Cd3Sc2Ge3O12 in Ia-3d was studied in a hybrid's calculation of manganese's light (HSE06 ΔSCF on r2SCAN+U's structure, scaled to measurement), where its photon energy of Mn(II) emission equals 2.22 eV. CaBe8N6 in C2/m was studied in an optimally tuned hybrid (PBE-based), where its excess of the minimum direct energy gap over Eg as predicted by the optimally tuned hybrid equals 0.27 eV, its tuned short-range Fock exchange fraction α equals 26.8 % and its Wannier spread Ω of the orbital used for tuning equals 1.46 Å². Sc3InO6 in R3 was studied in r²SCAN, where its ρ_calc equals 4.80 g/cm3, its ΔE vs. competing phases equals 44 meV/atom and its cohesive energy Ec equals 6.46 eV per atom. Within HSE06, Al₂Cu₂P₄Se₄Si₃ in P-4 is found to have an average volume per atom of 20.5 Å3/atom. Within HSE06, H₂LiO₄V in P2₁ is found to have a calculated E_gap of 5.32 eV. cuprite Cu₂O was studied in HSE06+D3, where its formation energy from the elements equals -0.37 eV per atom. In experiments on it, the formation enthalpy is -168.6 kJ/mol, or -0.5825 eV/atom (cubic). Ca₂FeAlO₆ (calcium iron aluminum oxide) in P2₁/c was studied in r²SCAN, where its site magnetic moment (max.) equals 2.32 μ_B, its saturation magnetisation μ_0M_s equals 0.00 T and its energy gain of the FM state over the most stable alternative spin configuration equals -21 meV per magnetic atom. Within vdW-DF-cx, Rb₅AgRh₄I₁₈ (rubidium silver rhodium iodide) in P3m1 is found to have a formation energy from the elements of -0.64 eV per atom. Within r²SCAN, AlAsO₂₀Si₂Y₈ in P1 is found to have a compression modulus of 139 GPa. The (20-1) facet of AlCa₃Li₄N₆P in P2/m was studied in r²SCAN, where its valence band maximum below the vacuum level equals 3.01 eV. Ge₄Si₃Sn in P-43m was studied in HSE06 with spin-orbit coupling, where its calculated E_gap equals 0.67 eV. Zn₂₈PdO₃₀ (zinc palladium oxide) in P3 was studied in r²SCAN, where its calculated band gap including spin-orbit coupling equals 1.13 eV. Within r²SCAN, Sc₂Zr₅O₁₃ (scandium zirconium oxide) in R3 is found to have a ρ_calc of 5.45 g/cm3, a ΔE vs. competing phases of 38 meV/atom and a cohesive energy Ec of 7.40 eV per atom. When Sc2Zr5O13 (R-3) is measured, the density is 5.42 g/cm³. The (0001) facet of YInSe₃ (yttrium indium selenide) in R3m was studied in r2SCAN+rVV10 (remark: may be polar), where its specific surface energy equals 0.26 J/m2. The (010) facet of FeO₇SbY₂ in Imma was studied in r2SCAN+U, where its adsorption energy E_ads of NH₃ on a surface metal or metalloid cation equals -1.09 eV. WMoTe4 in Pmn21 was studied in r2SCAN+rVV10, where its ⟨γ⟩_Wulff equals 0.37 J/m2, its area fraction of the dominant facet family in the Wulff shape equals 63 %, its flatness of the Wulff polyhedron equals 3.69, its elongation of the Wulff polyhedron equals 1.08, its sphericity (Wulff construction) equals 0.70 and its ΔEf (5 nm particle) equals -0.099 eV per atom.